Computed values

Formula; Space group; System; Functional; Remark; Result; measured
Ge2SnSiO8; No. 44; -; WC; -; heat of formation -1.83 eV/atom; -
MnPdPtO6; No. 149; -; rev-vdW-DF2; -; magnetization M 0.33 μB per atom; -
(100) YbCuAs2 surface; No. 129; 3.9 Å slab; r²SCAN; -; "average distance from each atom to its closest neighbor 2.518 Å; geometric slab thickness excluding atomic radii 3.246 Å; min. internuclear distance 2.326 Å"; -
Ta2TiW3Mo10; No. 47; -; PBEsol; -; "transverse sound velocity vt of the polycrystalline aggregate 3.009 km s⁻¹; Debye temperature from elastic constants 400.9 K"; -
(001) ZrPdSb surface; No. 62; 15.8 Å slab; HISS; -; N(E) within ~0.2 eV of EF 0.400 states/eV per atom; -
(110) RbScO2 surface; No. 122; 4.2 Å slab; PBEsol; -; valence band maximum below the vacuum level 4.28 eV; -
Ir2Ni8Zn; No. 12; -; r²SCAN; -; min. internuclear distance 2.457 Å; -
FePt4; I4/m; -; r²SCAN; -; magnetization M 0.96 μB per atom; -
NiO2; -; F replacing O in a sheet, 1 in every 24 substituted; HISS; -; total spin moment per cell 1 Bohr magnetons; -
ScSe; No. 194; neutral Sc vacancy defect, calculated in a cell of 32 atoms; r²SCAN; -; "mean outward relaxation of the nearest neighbours around the defect -0.015 Å; greatest distance moved by any host atom 0.119 Å"; -
Sr5Pt2Sn; Fmmm; -; BEEF-vdW; -; N(E) within ~0.4 eV of EF 0.565 states/eV per atom; -
Y4SiGeS2; No. 119; -; HSE06; doubtful: it includes the strain energy of another functional's geometry; heat of formation -1.65 eV/atom; -
(100) GeO2 surface; No. 62; 9.7 Å slab; r²SCAN; -; calculated Eg (direct) 3.257 eV; bulk GeO2 (rutile, P42/mnm): band gap 4.68 eV (10 K, optical absorption)
(100) PbHg4Se5 surface; No. 44; 4.4 Å slab; HISS; -; calculated energy gap 2.58 eV; -
(0001) Ir2Pt surface; No. 164; 13.4 Å slab; r²SCAN; -; vacuum work function 5.69 eV; -
Hf3S4Te2; C2/m; -; HSE06+D3(BJ); doubtful: it includes the strain energy of another functional's geometry; heat of formation -1.53 eV/atom; -
(100) CsYbI3 surface; No. 62; 8.6 Å slab; HSE06; 4f levels left out; calculated energy gap 4.61 eV; -
(100) ZrTi2GeO8 surface; No. 35; 9.7 Å slab; HISS; -; calculated Eg (direct) 3.715 eV; -
In3P2As; Pmn21; (100) surface, 6.3 Å film; PBEsol; -; specific surface energy 0.67 J m⁻²; -
(001) Ta4In surface; No. 87; 6.9 Å slab; HSE06; -; calculated energy gap 0.00 eV; -
BaPdSn; P213; (001) surface, 10.6 Å film; r²SCAN; -; specific surface energy 0.77 J m⁻²; -
Ti3Pt2NiSi3; No. 44; -; HISS; -; calculated energy gap 1.28 eV; -
EuCrO4; No. 141; -; PBEsol; -; highest spin moment of any atom 6.380 Bohr magnetons; -
(11-20) Sc3Zn2Ga surface; No. 164; 7.0 Å slab; r²SCAN; -; specific surface energy 1.40 J m⁻²; -
Hf3Al2; -; (100) film, about 11 Å thick; r²SCAN; -; N(E) within ~0.2 eV of EF 0.984 states/eV per atom; -
β′-Mg9Si5; -; Pt replacing Si (site 3 of 3), 1 in every 10 substituted; LDA; doubtful: it includes the strain energy of another functional's geometry; substitutional energy -1.32 eV; -
BaMg2AuZn; No. 107; neutral Ba-on-Mg antisite, calculated in a cell of 25 atoms; r²SCAN; -; "mean outward relaxation of the nearest neighbours around the defect 0.224 Å; greatest distance moved by any host atom 0.267 Å"; -
TaIrGe; No. 62; -; PET-OMat-S (machine-learned potential); -; Debye temperature from elastic constants 290.4 K; -
PdTeO3; C2/m; -; PBEsol+DMFT; -; "largest persistent d-electron local moment in the paramagnet 0.020 Bohr magnetons; max. instantaneous d moment 0.821 Bohr magnetons"; -
SiC; P42/mnm; -; r²SCAN+D3(BJ); -; direction-averaged hole mass mh (harmonic mean) 0.547 m₀; SiC (4H, P63mc): hole mass 1 m_e (300 K)
(100) MoCo3Ni4 surface; No. 139; 5.2 Å slab; HISS; -; "N(E) within ~0.2 eV of EF 0.184 states/eV per atom; spin polarisation in the vicinity of the Fermi level 40.19 %; highest spin moment of any atom 2.229 Bohr magnetons"; -
La4GaSb; No. 15; -; MACE-MPA-0 (machine-learned potential); -; "Hill-averaged shear modulus GH 16.00 GPa; isotropic Young's modulus in the Voigt–Reuss–Hill (VRH) scheme 41.42 GPa; Poisson's ratio (Voigt–Reuss–Hill average) 0.294; longitudinal sound velocity vl (polycrystalline) 2.875 km s⁻¹; transverse sound velocity vt of the polycrystalline aggregate 1.552 km s⁻¹; Debye temperature from elastic constants 164.0 K"; -